Simulation summary

According to DFT (PBE), ScNbCo2Sb2 in I-42d has a V/N of 18.1 Å³ per atom.
According to r2SCAN meta-GGA, RbCuZnS2 in Cm (without spin polarization) has a V/N of 23.1 Å³ per atom.
At the r2SCAN meta-GGA level, Li5P3O4N4 in P1 shows a V/N of 9.4 Å³ per atom.
According to r2SCAN meta-GGA, LiNiZnSi in F-43m has a V/N of 11.6 Å³ per atom.
According to r2SCAN+rVV10, Cu2CoCl6 in Pnnm has a V/N of 20.4 Å³ per atom.
According to r2SCAN meta-GGA, NaGaSn5 in C2 has a V/N of 31.7 Å³ per atom.
At the DFT (PBE) level, scheelite SrWO4 in I41/a shows a V/N of 15.2 Å³ per atom.
According to r2SCAN+rVV10, Cs2FeBr6 in Fm-3m has a V/N of 32.1 Å³ per atom.
According to r2SCAN+rVV10, Na4P2S7 in Fmm2 has a V/N of 22.2 Å³ per atom.
At the DFT (PBE) level, NaYTe2 in Fd-3m shows a V/N of 31.9 Å³ per atom.
According to r2SCAN meta-GGA, LiAgGaF6 in C2/c has a V/N of 11.7 Å³ per atom.
According to r2SCAN meta-GGA, orthorhombic perovskite cesium strontium chloride has a V/N of 35.6 Å³ per atom.
At the r2SCAN+rVV10 level, bütschliite K2Ca(CO3)2 shows a V/N of 13.4 Å³ per atom. In experiments on K2Ca(CO3)2 (R-3m), the volume is 13.83 Å³/atom (diffraction).
At the r2SCAN+U level, KNb2MoF6 in R-3m shows a V/N of 15.9 Å³ per atom.
At the r2SCAN+D4 level, Ga3SiCl6 in R3 shows a V/N of 28.7 Å³ per atom.
At the r2SCAN meta-GGA level, potassium trichloride in P4/nmm shows a V/N of 34.1 Å³ per atom.
At the r2SCAN+D4 level, antimony tritelluride in P2_1/m shows a V/N of 31.5 Å³ per atom. As measured, Sb2Te3 (R-3m) has a volume of 31.97 Å³/atom (302 K, diffraction).
According to r2SCAN meta-GGA, Li2AuGa in F-43m has a V/N of 14.7 Å³ per atom. Measurements on it find a volume of 14.81 Å³/atom (diffraction).
According to DFT (PBE), Na5LiO3 in P-1 has a V/N of 14.0 Å³ per atom.
According to r2SCAN meta-GGA, YRe2B2 in Fddd has a V/N of 14.9 Å³ per atom.
At the PBE0 level, magnesium metaborate in Pbcn shows a V/N of 9.9 Å³ per atom.
At the DFT (PBE) level, CuZnAs in P4/nmm shows a V/N of 16.0 Å³ per atom.
At the r2SCAN meta-GGA level, Mn5Ni2Zn2Ga in C2/m shows a V/N of 13.5 Å³ per atom.
At the r2SCAN+rVV10 level, molybdic oxide in Pm shows a V/N of 12.8 Å³ per atom. Measurements on MoO3 (Pnma) find a volume of 12.69 Å³/atom (diffraction).